{"formula": "NaHF2", "sg": "Pnnm", "xc": "DFT-HSE06", "average volume per atom [Å^3/atom]": 11.3, "observed": "NaHF2 (R-3m): volume 11.98 Å³/atom (diffraction)"}
{"formula": "orthorhombic TaNb3W5", "sg": "Imm2", "xc": "DFT-r2SCAN", "average volume per atom [Å^3/atom]": 16.7}
{"formula": "K3Sb2", "sg": "C2/c", "xc": "DFT-PBEsol", "average volume per atom [Å^3/atom]": 37.9}
{"formula": "orthorhombic ordered Cs0.25Rb0.75CO", "sg": "Amm2", "xc": "DFT-PBEsol", "average volume per atom [Å^3/atom]": 18.9}
{"formula": "tetragonal Ti5AuIn4", "sg": "P4/mmm", "xc": "DFT-PBEsol", "average volume per atom [Å^3/atom]": 18.0}
{"formula": "cubic Y3GeC", "sg": "Pm-3m", "xc": "DFT-PBEsol", "average volume per atom [Å^3/atom]": 21.6}
{"formula": "monoclinic ordered BaCu2Te1.25Se0.75", "sg": "Pm", "xc": "DFT-PBEsol", "average volume per atom [Å^3/atom]": 23.3}
{"formula": "triclinic Co6Ni5", "sg": "P-1", "xc": "DFT-r2SCAN", "average volume per atom [Å^3/atom]": 10.6}